DFT results

compound & symmetry & system & functional & result & observed \\
\hline
tetragonal OsPdRe$_2$Ti$_4$ & #123 & - & r2SCAN & G 105 GPa; elastic modulus 273 GPa & - \\
tetragonal lead(II) chromate & #141 & - & r2SCAN & mean atomic volume 16 A^3/atom & PbCrO4 (P21/c): volume = 14.62 Å³/atom (diffraction) \\
cubic NiRhTa$_6$ & #200 & (1 1 0) face, NSP calculation & r2SCAN & surface energy 3.0 J/m² & - \\
tetragonal Al$_2$CaMnPt$_6$ & #139 & (1 1 6) face & r2SCAN & work function 4.2 eV & - \\
triclinic B$_2$FeLiO$_5$ & #2 & - & r2SCAN+U & computed electronic band gap 2.5 eV & - \\
rhombohedral AuCrO$_2$ & #166 & (01-12) face & the study of adsorption in HSE06 (starting from r2SCAN's structures) & H$_2$O adsorption energy (HSE06) -0.83 eV; NH$_3$ adsorption energy (HSE06) -1.12 eV; E$_{ads}$(H$_2$O) − E$_{ads}$(NH$_3$) (HSE06) 0.29 eV & - \\
rhombohedral B$_{10}$C$_{10}$Li$_{14}$Pt$_5$ & #166 & - & optB88-vdW & mean atomic volume 9 A^3/atom & - \\
monoclinic CaCu$_2$O$_4$Ti & #15 & - & HSE06 & computed smallest valence-to-conduction band separation at the same k-point 3.10 eV; D$_{calc}$ 4.45 g/cm3; signed distance to the hull of all other phases (positive above) 43 meV/atom & - \\
trigonal LaNaO$_{12}$Si$_2$Te$_2$ & #149 & - & r2SCAN+rVV10 & total magnetic moment per atom 0.0 Bohr magnetons per atom & - \\
YHf2Ta6N10 & Pm & - & the learned potential PET-MAD (at PBEsol's structures) & formation energy predicted by a machine-learning potential -1.453 eV per atom; MLIP energy relative to the mixture of competing phases of other compositions 73 meV/atom; machine-learned force field (MLFF) pressure in the DFT-optimised unit cell 4.4 GPa & - \\
LiAlTe2 & I-42d & - & r2SCAN+rVV10 & bulk modulus B 32 GPa & - \\
cubic F$_6$GaKLiTl & #216 & - & r2SCAN & D$_{calc}$ 5.47 g/cm3; signed distance to the hull of all other phases (positive above) 10 meV/atom; crystal binding energy relative to isolated atoms 4.12 eV per atom & - \\